Calculated properties

According to HSE06, the (11$\bar{2}$0) facet of In$_3$AlAs$_4$ (P3m1) (d$_{slab}$ = 4.2 Å) has a calculated min. direct gap of 2.554 eV. According to PBEsol, Nb$_2$In$_5$ (P4/mbm) has a N(E) within ~0.4 eV of E$_F$ of 0.438 states/eV per atom, a Voigt–Reuss–Hill shear modulus of 63.15 GPa, a Young's modulus E in the Hill approximation of 157.4 GPa, an elastic stiffness c11 of 175.3 GPa, an elastic stiffness c12 of 64.49 GPa and an elastic stiffness c13 of 55.64 GPa. At the r²SCAN+D3(BJ) level, Bi$_2$SbSe$_3$ (P$\bar{3}$m1) shows a lattice parameter a of 4.170 Å and a c-axis lattice parameter of 23.53 Å. According to HSE06, the (110) facet of Ta$_2$NbMo$_3$ (P4/mmm) (d$_{slab}$ = 9.0 Å) has a N(E) within ~0.2 eV of E$_F$ of 0.661 states/eV per atom. According to HSE06, Li$_4$Al$_3$GaSe$_8$ (I$\bar{4}$m2) has a mean atomic volume of 22.9 Å^3/atom. According to HSE06, InGa$_6$P$_3$As$_4$ (R3m) has a calculated max. energy gap near E$_F$ of 1.470 eV and a calculated E$_{gap}$ (HOMO-LUMO) of 1.470 eV. At the r²SCAN+SOC level, Sc$_5$Ir$_3$ (P$\bar{1}$) shows a N(E) within ~0.4 eV of E$_F$ of 0.651 states/eV per atom. According to LDA, the (001) facet of Te (Pm$\bar{3}$m) (d$_{slab}$ = 6.5 Å) has a work function Φ of 4.88 eV. In the lab, Te (P3121) shows a work function of 4.95 eV.